Computed values

Crystal & Symmetry & Case & Functional & Remark & Result & experiment \\
\hline
CdHgS2 & P3m1 & (11-20) surface, 4.1 Å film & PBEsol & - & valence band maximum below the vacuum level 5.82 eV & - \\
Ti6CSb2 & P-62m & Si at the C position (Si_C), sublattice concentration 1/6 & r2SCAN & - & mean density of states in a window of roughly ±0.4 eV centred on E_F 0.832 states/eV per atom & - \\
CaNb2Ru3 & P4/mmm & Mo at the Nb position (Mo_Nb), sublattice concentration 1/8 & r2SCAN+rVV10 & - & mean density of states in a window of roughly ±0.4 eV centred on E_F 0.780 states/eV per atom & - \\
SrAg2SbAs & P4/nmm & (100) surface, 4.6 Å thick film & PBEsol & doubtful & mean density of states in a window of roughly ±0.2 eV centred on E_F 0.516 states/eV per atom & - \\
Co3Ni4 & I4/mmm & - & r2SCAN & - & mean density of states in a window of roughly ±0.4 eV centred on E_F 0.938 states/eV per atom; spin polarization ratio near the Fermi energy -71.95 %; largest single-site spin moment (m_max) 1.979 Bohr magnetons & - \\
Nb2IrPd & P4/mmm & (110) surface, 6.0 Å thick film & r2SCAN & - & specific surface energy 2.39 J/m² & - \\
indium gallium zinc oxide (InGaZnO4) & R3m & neutral N at an interstitial site (N_i), vs. pure elements, 28 atoms/cell & HSE06 & doubtful: it includes the strain energy of another functional's geometry & formation enthalpy 4.96 eV & - \\
Ti6CoNi2Pd3 & Cmmm & - & PBEsol & - & E_f -0.46 eV per atom & - \\
hcp metallic silver & P6_3/mmc & (10-11) surface, 4.4 Å thick film & BEEF-vdW & - & mean density of states in a window of roughly ±0.2 eV centred on E_F 0.314 states/eV per atom & - \\
TbNi2P2 & I4/mmm & (100) surface, 5.7 Å thick film & PBEsol & - & specific surface energy 1.77 J/m² & - \\
Pd3Te2 & R32 & (0001) surface, 7.9 Å film & r2SCAN+rVV10 & - & specific surface energy 1.29 J/m² & - \\
Sr2Ca2Au & C2/m & - & r2SCAN+SOC & - & mean density of states in a window of roughly ±0.4 eV centred on E_F 0.977 states/eV per atom & - \\
Sc3Ru3BP2 & P-62m & (10-10) surface, 22.6 Å film & HSE12s & - & mean density of states in a window of roughly ±0.2 eV centred on E_F 0.213 states/eV per atom & - \\
Sc3Pd2Al3Si & P31m & Au at the Pd position (Au_Pd), sublattice concentration 1/12 & HSE06 & - & mean density of states in a window of roughly ±0.4 eV centred on E_F 0.341 states/eV per atom & - \\
MgAg4Al2 & R-3m & (0001) surface, 20.8 Å thick film & PET-OMat-S (machine-learned potential) & - & specific surface energy 0.64 J/m² & - \\
Ba2Ge2As3P & C2 & - & r2SCAN & - & cell volume per atom 27.9 Å³ per atom & - \\
Mg2Ru2Sn & - & (100) film, about 10 Å thick (on the ordered crystal's own axes) & HSE06 & doubtful: the cells may be in different spin or electronic states, so their differences needn't come from the stated change & mean density of states in a window of roughly ±0.2 eV centred on E_F 0.514 states/eV per atom & - \\
SrNiAgGe & P4/nmm & - & PBEsol & - & E_f -0.34 eV per atom & - \\
InGa5Al2N4P4 & P1 & - & MACE-MPA-0 (machine-learned potential) & - & aggregate compressional wave velocity V_P 5.668 km s⁻¹; transverse wave speed c_T in a polycrystalline solid 2.988 km s⁻¹; elastic Debye temperature θ_D 393.6 K & - \\
bismuth orthotantalate (BiTaO4) & Cm & - & r2SCAN & - & cell volume per atom 15.3 Å³ per atom & BiTaO4 (Pnna): volume 13.72 Å³/atom (diffraction) \\
LiNO3 & C2/c & - & r2SCAN & - & a 8.077 Å; unit-cell edge length b 4.667 Å; c 5.635 Å & - \\
Ta3Si & P1 & Nb at the Ta position (Nb_Ta) (4-fold site), sublattice concentration 1/24 & WC & - & mean density of states in a window of roughly ±0.4 eV centred on E_F 0.675 states/eV per atom & - \\
Co2AgAl3 & P4/mmm & - & LDA & - & mean density of states in a window of roughly ±0.2 eV centred on E_F 0.537 states/eV per atom & - \\
PdIn & Pm-3m & - & HSE06 & - & mean density of states in a window of roughly ±0.4 eV centred on E_F 0.264 states/eV per atom & - \\
Ti2CSb & P6_3/mmc & - & PBEsol & - & cell volume per atom 14.5 Å³ per atom & - \\
Pt5Cu4 & I4/mmm & (100) surface, 12.1 Å film & PBEsol & - & E_vac − E_F 5.02 eV & - \\
CuInAl4O8 & F-43m & neutral antisite Cu on the In sublattice (Cu_In), 56 atoms per supercell & SCAN+rVV10 & - & total spin magnetic moment of the cell 2 Bohr magnetons; largest single-site spin moment (m_max) 0.357 Bohr magnetons & - \\
SrMgIn3 & I-4m2 & (100) surface, 4.7 Å thick film & WC & doubtful & mean density of states in a window of roughly ±0.2 eV centred on E_F 0.370 states/eV per atom & - \\
Fe2Bi5O12 & P-1 & Se substituting for O (site 3 of 4), 1 in 24 & r2SCAN & not the ground state; doubtful: the cells may differ in a second way, such as a distortion that only some of them made, so their differences needn't come from the stated change & substitutional energy 2.25 eV & - \\
Pd2PtGe2 & Cmc2_1 & - & PBEsol & - & cell volume per atom 15.5 Å³ per atom & - \\
Ca3Ag2Al9 & C2/m & - & PBEsol+D3(BJ) & - & mean density of states in a window of roughly ±0.4 eV centred on E_F 0.278 states/eV per atom & - \\
Sc6Ga2N & Fm-3m & Ge substituting for Ga, 1 in 8 & r2SCAN & - & a 8.768 Å; average distance from the dopant site to its 12 nearest neighbors 3.098 Å; relative variation of the volume per atom -0.227 % & - \\